Calculated properties

DFT-LDA gives Ga4AlP5 [R3m] (-0.75% biaxial strain in the (0001) plane) a volume of 19.5 Å³/atom. DFT-LDA predicts that CuAu-ordered InGaSb2 [P-4m2, tetragonal] (remark: doubtful) has a shear modulus (Hill average) of 24.74 GPa, a Young's modulus (Hill average) of 63.81 GPa, an elastic constant C11 of 83.44 GPa, an elastic constant C12 of 29.43 GPa, an elastic constant C13 of 38.07 GPa and an elastic constant C33 of 76.68 GPa. DFT-LDA gives CaMg14Ta [P-6m2, hexagonal] a volume of 21.6 Å³/atom. DFT-LDA predicts that TaNbVN3 [P3m1, trigonal] has a lattice constant a of 2.858 Å, a lattice constant c of 8.307 Å, a density of 10.37 g/cm³, a mean distance to the nearest neighbour of 2.137 Å, a shortest distance from V to its first shell of neighbours of 2.084 Å and a longest distance from V to its first shell of neighbours of 2.091 Å. SevenNet-l3i5+D3(BJ) (machine-learned potential) gives In5Al3P4As4 [Cm, monoclinic] a volume of 24.8 Å³/atom. r²SCAN predicts that NiSi2 [Fm-3m, cubic] has a density of states within about 0.2 eV of the Fermi level of 0.272 states/eV per atom, a mean Fermi velocity of 6.748 10⁵ m/s, a shear modulus (Hill average) of 59.01 GPa, a Young's modulus (Hill average) of 157.9 GPa, an elastic constant C11 of 205.6 GPa and an elastic constant C12 of 141.2 GPa. Experiment gives unstrained TiN (Fm-3m) a volume of 9.49 Å³/atom (diffraction). PET-OMat-S (machine-learned potential) predicts that rock-salt TiN [Fm-3m] (+3% uniaxial strain along [001]) has a volume of 9.8 Å³/atom. DFT-LDA gives In10SbP3As6 [P1, triclinic] ([001]–[100] shear strain: +4.5%) an energy relative to the unstrained cell of 5.841 meV/atom and a shear stress of 1.597 GPa. r²SCAN predicts that Cd2ZnS3 [I-4m2, tetragonal] has a volume of 23.3 Å³/atom. r²SCAN predicts that Ga6Al2P7As [P3m1, trigonal] has a lattice constant a of 3.864 Å, a lattice constant c of 25.48 Å, a density of 3.851 g/cm³, a mean distance to the nearest neighbour of 2.369 Å, a shortest distance from P to its first shell of neighbours of 2.365 Å and a longest distance from P to its first shell of neighbours of 2.376 Å. SevenNet-0 (machine-learned potential) gives Na2FeO3 [Cmc21, orthorhombic] (+1% biaxial strain parallel to (001)) an energy relative to the unstrained cell of 0.570 meV/atom and a mean in-plane stress, positive in tension of 0.629 GPa. DFT-LDA predicts that Zn2AsBr [R3m, rhombohedral] has a density of 5.009 g/cm³, a mean distance to the nearest neighbour of 2.404 Å, a lattice constant a of 4.060 Å, a lattice constant c of 19.90 Å and a mean distance from the Zn site to its first shell of neighbours of 2.464 Å. r²SCAN gives antifluorite Mg2Ge [Fm-3m] (at 3 GPa) a volume of 20.4 Å³/atom. r²SCAN predicts that Al2BP3 [C222, orthorhombic] (remark: doubtful: it includes the strain energy of another functional's geometry) has an energy relative to the I-4m2 order of -36.91 meV/atom. MACE-MPA-0 (machine-learned potential) gives breithauptite (NiSb) (uniaxial [0001] strain of -2%) (remark: without LO-TO splitting) a highest zone-center phonon frequency of 267 cm-1. LDA (VWN) predicts that Cd2BeS3 [P3m1, trigonal] has a hole mass (harmonic mean over directions) of 0.381 m_e. Experiment gives InGaZnO4 (R-3m) a density of 6.1 g/cm³ (single crystal, epitaxial film, X-ray reflectivity). GGA-PBE gives InGaZnO4 [R3m, rhombohedral] (+1% biaxial strain parallel to (0001)) a lattice constant a of 3.394 Å, a lattice constant c of 25.90 Å, a density of 6.051 g/cm³, a mean distance to the nearest neighbour of 2.016 Å, a shortest distance from In to its first shell of neighbours of 2.226 Å and a longest distance from In to its first shell of neighbours of 2.232 Å. r2SCAN0 predicts that Hf3ZrO8 [P-4m2, tetragonal] has a computed band gap of 7.20 eV. When HfO2 (phase not stated) is measured, the band gap is 5.6 eV (approximate, gate dielectric). GGA-PBEsol gives HfO2 [P42/nmc, tetragonal] a computed band gap of 4.59 eV. When Ni3S4 (Fd-3m) is measured, the formation enthalpy is -301.2 kJ/mol (298 K). SCAN gives spinel Ni3S4 (remark: doubtful: it includes the strain energy of another functional's geometry) a formation energy of -0.50 eV/atom. Experimentally, unstrained BaSnO3 (cubic perovskite, Pm-3m) has a band gap of 2.99 eV (single crystal, 300 K, optical absorption). r²SCAN predicts that cubic BaSnO3 [Pm-3m, cubic] (uniaxial [001] strain of +0.5%) has a computed band gap of 1.51 eV. In the lab, unstrained BaZrO3 (Pm-3m) shows a volume of 14.73 Å³/atom (diffraction). GGA-PBE predicts that cubic BaZrO3 (-1% biaxial strain parallel to (111)) has a volume of 14.9 Å³/atom. GGA-PBEsol predicts that Li2NbTaO6 [R-3, rhombohedral] (ordering with R-3 symmetry, 0% of pairs unlike) (remark: doubtful: it includes the strain energy of another functional's geometry) has an energy relative to the R3 order of -1.301 meV/atom. r²SCAN gives SnGe [C2/m, monoclinic] (+1.5% biaxial strain parallel to (001)) (remark: doubtful: it includes the strain energy of another functional's geometry) an energy relative to the unstrained cell of 0.450 meV/atom. PET-OMAD-S (machine-learned potential) predicts that LiBe2SnGe [P4/nmm] has an elastic constant C44 of 15.84 GPa. DFT-LDA predicts that Mg2Cd2Se3Te [P3m1, trigonal] has a formation energy of -0.80 eV/atom. GGA-PBE predicts that AuCuSn8 [C222, orthorhombic] (uniaxial [010] strain of -0.5%) (remark: doubtful: the k-mesh, or the interpolation on it, may be too coarse) has a lattice constant a of 6.666 Å, a lattice constant c of 6.541 Å, a density of 7.904 g/cm³, a mean distance to the nearest neighbour of 2.821 Å, a shortest distance from Sn to its first shell of neighbours of 2.802 Å and a longest distance from Sn to its first shell of neighbours of 3.121 Å. HSE06@PBE predicts that PbSrHf2O6 [P4/mmm] (on the lattice of BaSrHf2O6) has a computed smallest direct gap of 4.634 eV. GLLB-SC predicts that InAl2PAs2 [I-4m2] (at 2 GPa) (remark: doubtful) has a mean electron effective mass of 0.34 m_e. rSCAN gives B2 NiAl [Pm-3m, cubic] a density of states within about 0.2 eV of the Fermi level of 0.379 states/eV per atom and a mean Fermi velocity of 8.013 10⁵ m/s. DFT-LDA gives CuGaSeTe [I212121] (+1% biaxial strain in the (001) plane) a volume of 23.5 Å³/atom. GGA-PBE gives a freestanding sheet of CuBr (cell parameters taken from CuI) an electron affinity of 3.81 eV.